Computed values

Pd4FePt3 in I4/mmm (on the lattice of Ni4FePt3) was studied in PW91, where its maximum site-projected spin moment equals 3.147 Bohr magnetons.
Zr4InAlC2 in P-6m2 was studied in PBEsol, where its calculated bandgap equals 0.00 eV.
Within PBEsol, B4 magnesium selenide is found to have a mass density of 3.280 g cm⁻³, a ⟨dNN⟩ of 2.569 Å, a lattice constant a of 4.220 Å, a lattice parameter c of 6.781 Å and an average distance from the Mg site to its 4 nearest neighbors of 2.571 Å. As measured, MgSe (P63mc) has a = 4.145, c = 6.723 Å (hexagonal). As measured, MgSe (rock salt, Fm-3m) has a density of 4.2 g/cm³.
Within r2SCAN, TiGeSiO6 in P2 is found to have a CBM effective mass of 3.22 m_0.
Within PBE, K2TiMoO6 in P4/mmm (under an applied pressure of 15 GPa) is found to have a DOS within ~0.2 eV of EF of 0.090 states/eV per atom.
tetragonal PbTiO3 in P4mm (+0.8% uniaxial strain along [110]) was studied in GW (G0W0 from LDA), where its calculated bandgap equals 3.16 eV.
Within HSE06@PBE, NaAgO in I4/mmm is found to have a calculated minimum direct band gap of 2.577 eV.
BaMg2P2 in P-3m1 was studied in RPBE, where its volume equals 26.1 A^3/atom.
Ti2MnCN2 in P3m1 was studied in PBEsol, where its DOS within ~0.2 eV of EF equals 0.541 states/eV per atom, its spin polarization P close to the Fermi level equals -2.91 % and its maximum site-projected spin moment equals 1.814 Bohr magnetons.
Within PBE, SrPbTiSnO6 in R3m (uniaxially strained by -1.5% along [0001]) is found to have a CBM effective mass of 0.76 m_0.
Within PBE, ScLaCrGa6 in F-43m (cell parameters taken from SmLaCrGa6) is found to have a DOS within ~0.2 eV of EF of 0.476 states/eV per atom, a spin polarization P close to the Fermi level of 26.03 % and a maximum site-projected spin moment of 2.314 Bohr magnetons.
high quartz (silicon dioxide) (biaxially strained by -0.8% in the (0001) plane) was studied in non-SCC DFTB (tight binding) (remark: without LO-TO splitting), where its highest-frequency Γ mode without LO–TO splitting equals 1218 cm^-1. When unstrained SiO2 (P42/mnm) is measured, the highest zone-centre phonon is 966.2 cm⁻¹ (Raman).
anatase titania in I4_1/amd (uniaxially strained by -0.75% along [001]) was studied in rev-vdW-DF2, where its strain energy Es equals 0.231 meV atom⁻¹ and its stress along the uniaxial loading direction (positive for tension) equals -0.861 GPa.
AgGaOTe in R3m was studied in PBEsol, where its DOS within ~0.2 eV of EF equals 0.288 states/eV per atom.
lithium yttrium fluoride in R-3m was studied in PBE, where its volume equals 13.2 A^3/atom. In the lab, LiYF4 (I41/a) shows a volume of 11.93 Å³/atom (diffraction).
Within GLLB-SC, WMoS2Te2 in P3m1 is found to have a calculated bandgap of 0.71 eV.